{"compound": "Lu4NO3", "space_group": "Pm-3m", "method": "DFT (LDA)", "density of states within about 0.2 eV of the Fermi level [states/eV per atom]": 0.287}
{"compound": "Ti-Al compound Ti5Al3", "space_group": "Cmmm", "method": "DFT (r2SCAN)", "density of states within about 0.2 eV of the Fermi level [states/eV per atom]": 0.785}
{"compound": "tin cadmium sulfide Sn3CdS4", "space_group": "Pm-3m", "method": "DFT (LDA)", "density of states within about 0.2 eV of the Fermi level [states/eV per atom]": 0.167}
{"compound": "Hf6CN2", "space_group": "P-31m", "system": "-1.5% biaxial strain in (10-10), no Poisson relaxation", "method": "DFT-PBEsol", "density of states within about 0.2 eV of the Fermi level [states/eV per atom]": 0.857, "energy relative to the unstrained cell [meV/atom]": 9.534, "mean in-plane stress, positive in tension [GPa]": -6.890}
{"compound": "thallium silver antimonide Tl2AgSb", "space_group": "Amm2", "system": "P = 1 GPa", "method": "DFT-PBEsol", "density of states within about 0.2 eV of the Fermi level [states/eV per atom]": 0.334, "mean Fermi velocity [10⁵ m/s]": 8.205}
{"compound": "Ir-Ag-Co-Cu compound IrAgCoCu", "space_group": "P3m1", "system": "in the IrRhCoCu lattice", "method": "DFT (r2SCAN)", "density of states within about 0.2 eV of the Fermi level [states/eV per atom]": 0.573, "mean Fermi velocity [10⁵ m/s]": 4.903, "spin polarisation near the Fermi level [%]": -43.19, "largest spin moment on one atom [μB]": 2.031}
{"compound": "iron indium germanide Fe6InGe", "space_group": "P4/mmm", "system": "[110]–[001] shear strain: +3%", "method": "DFT-PBEsol", "density of states within about 0.2 eV of the Fermi level [states/eV per atom]": 0.544, "spin polarisation near the Fermi level [%]": -62.35, "largest spin moment on one atom [μB]": 2.401, "energy relative to the unstrained cell [meV/atom]": 4.244, "shear stress [GPa]": 3.655}
{"compound": "zirconium platinum germanide ZrPtGe4", "space_group": "P2/m", "method": "DFT (r2SCAN)", "remark": "doubtful: it relaxed to a cell whose proportions differ from the given one's by over 8%", "density of states within about 0.2 eV of the Fermi level [states/eV per atom]": 0.467}
{"compound": "Ag-In-Ga compound Ag2InGa4", "space_group": "C2/m", "method": "DFT (r2SCAN)", "density of states within about 0.2 eV of the Fermi level [states/eV per atom]": 0.307}
{"compound": "gamma-molybdenum monocarbide", "system": "(0001) in-plane biaxial strain of -0.75%", "method": "hybrid DFT (HSE06)", "density of states within about 0.2 eV of the Fermi level [states/eV per atom]": 0.153, "mean Fermi velocity [10⁵ m/s]": 6.337}
{"compound": "Ca-Y-Li-Pb compound CaYLi2Pb2", "space_group": "P-3m1", "system": "in the CaYLi2Sn2 lattice", "method": "DFT (LDA)", "density of states within about 0.2 eV of the Fermi level [states/eV per atom]": 0.467}
{"compound": "hafnium vanadium sulfide Hf2VS6", "space_group": "R-3", "method": "DFT (LDA)", "density of states within about 0.2 eV of the Fermi level [states/eV per atom]": 0.498, "spin polarisation near the Fermi level [%]": 93.47, "largest spin moment on one atom [μB]": 0.951}
{"compound": "Ba3Al2In4", "space_group": "C2/m", "system": "on the lattice of Sr3Al2In4", "method": "SG4", "density of states within about 0.2 eV of the Fermi level [states/eV per atom]": 0.496}
{"compound": "Co-Ni-Cu compound CoNiCu5", "space_group": "Cm", "method": "hybrid DFT (HSE06)", "density of states within about 0.2 eV of the Fermi level [states/eV per atom]": 0.317, "spin polarisation near the Fermi level [%]": -10.05, "largest spin moment on one atom [μB]": 2.167}
{"compound": "molybdenum triboride (MoB3)", "space_group": "R-3m", "system": "in the CrB3 lattice", "method": "DFT (LDA)", "density of states within about 0.2 eV of the Fermi level [states/eV per atom]": 0.208}
{"compound": "Fe3Sn", "space_group": "P63/mmc", "method": "DFT-PBEsol", "density of states within about 0.2 eV of the Fermi level [states/eV per atom]": 0.659, "spin polarisation near the Fermi level [%]": -8.64, "largest spin moment on one atom [μB]": 2.200, "magnetocrystalline anisotropy (positive for an easy axis) [meV/atom]": -0.077, "magnetocrystalline anisotropy per volume (positive for an easy axis) [MJ/m³]": -0.936, "orbital moment of the most magnetic element [μB]": 0.058, "lab value": "ordered moment 2.2 μB (for Fe, saturation magnetisation), magnetic anisotropy constant -1.23 MJ/m³ (at 2 K, by magnetometry, on a single crystal)"}